When the neutral N vacancy (V(N)) (site 5 of 6) in AlGa₄InN₆ in P3m1 (36-atom cell) is calculated with PBE (remark: doubtful), the net spin magnetisation per cell is 0.440 Bohr magnetons and the maximum spin magnetic moment on a single atom is 0.026 Bohr magnetons.
When Ag on the Cu site (Ag(Cu)) in θ-CuAl₂ (1 in 8) is calculated with PET-OMat-S (machine-learned potential), the substitution energy E_sub is 0.75 eV.
We ran PBE on the neutral N vacancy (V(N)) (site 3 of 4) in ordered In₀.₇₅Al₀.₂₅N in Pm (32-atom cell) (remark: doubtful: the result may have an error that comes from the set-up or the analysis) and found that its mean radial shift ⟨Δr⟩ of the defect's first neighbours (negative if inward) is 0.340 Å.
We ran PBE on the (11-20) surface of wurtzite CdTe in P63mc (4.7 Å film) and found that its electron affinity is 3.38 eV. In the lab, CdTe (F-43m) shows an electron affinity of 4.28 eV.
When In₄SbAsP₂ in P4̄2m is calculated with PBE, the density is 5.031 g cm⁻³, the average nearest-neighbour interatomic distance is 2.652 Å, the a-axis lattice constant is 6.181 Å, the c lattice constant is 6.203 Å, the average distance between P and its 4 nearest neighbours is 2.622 Å and the average distance between Sb and its 4 nearest neighbours is 2.794 Å.
We ran PBE on Al on the Zn site (Al(Zn)) in HfZnF₆ in Fm3̄m (1 in 4) and found that its a-axis lattice constant is 7.943 Å, its mean dopant-site bond length (CN = 6) is 1.860 Å and its relative change in volume per atom is -6.937 %.
When a (110) slab of boron phosphide (BP) (about 8 Å thick, with As for the outermost P) is calculated with HSE06@PBE, the computed Eg^dir is 2.211 eV.
When a (112̄0) slab of Mg₃SSe₂ in P3m1 (4.2 Å film) is calculated with HSE06@PBE, the computed E_gap is 4.07 eV.
When the (11-20) surface of Ga2PAs in P3m1 (5.9 Å film) is calculated with PBEsol, the specific surface energy is 0.72 J/m².
We ran r²SCAN on molybdenum mononitride (MoN) in P31c and found that its DOS within ~0.4 eV of EF is 0.363 states/eV per atom.
When P substituting for Se in a sheet of MoSe2 (7.14% P) is calculated with PBE0@PBE (remark: doubtful), the computed largest energy gap near the Fermi level is 1.516 eV, the net spin magnetisation per cell is 0.999 Bohr magnetons and the maximum spin magnetic moment on a single atom is 0.165 Bohr magnetons.
We ran PBE on Ti4VCN4 in R3m and found that its ΔHf is -1.43 eV per atom.
When the (11-20) surface of TaVC in P3m1 (4.5 Å film) is calculated with PBE, the DOS within ~0.2 eV of EF is 0.927 states/eV per atom.
We ran LDA on a (111) slab of AlSc₃ in Pm3̄m (5.1 Å film) (remark: doubtful: it includes the strain energy of another functional's geometry) and found that its specific surface energy is 1.44 J/m².
When a (111) slab of B32 ZnLi (14.0 Å film) is calculated with PBE, the specific surface energy is 1.30 J/m².
We ran r2SCAN+SOC on Sc2Ga2YN5 in I-4m2 (remark: doubtful: it includes the strain energy of another functional's geometry) and found that its ΔHf is -1.26 eV per atom.
We ran PBEsol on Ti on the Ta site (Ti(Ta)) in TaZrC₂ in R3̄m (1 in 7) and found that its DOS within ~0.4 eV of EF is 0.273 states/eV per atom.
We ran AM05 on a (100) slab of CuNiCoMo in I4̄m2 (5.4 Å film) and found that its DOS within ~0.2 eV of EF is 1.348 states/eV per atom.
We ran RPBE on a (0001) slab of Mg₂CaSb₂ in P3̄m1 (7.6 Å film) and found that its ionization potential is 4.01 eV.
When a (100) slab of PrSbTe in P4/nmm (4.4 Å film) is calculated with PBE, the DOS within ~0.2 eV of EF is 1.765 states/eV per atom, the spin polarization ratio near the Fermi energy is 90.13 % and the maximum spin magnetic moment on a single atom is 2.038 Bohr magnetons.
We ran MACE-MPA-0 (machine-learned potential) on AgCuO in Cmme and found that its bulk modulus is 70 GPa.
When SnSi₅C₆ in Cm is calculated with r²SCAN, the effective mass of electrons is 0.30 m0.
When neutral antisite Sb on the In sublattice (Sb(In)) in Ga₂InN₂Sb in Cm (30-atom cell) is calculated with r²SCAN, the DOS within ~0.4 eV of EF is 0.161 states/eV per atom.
We ran r²SCAN on an ultrathin sheet of ordered CrI₂.₅Cl₀.₅ (remark: doubtful) and found that its electron affinity is 4.82 eV.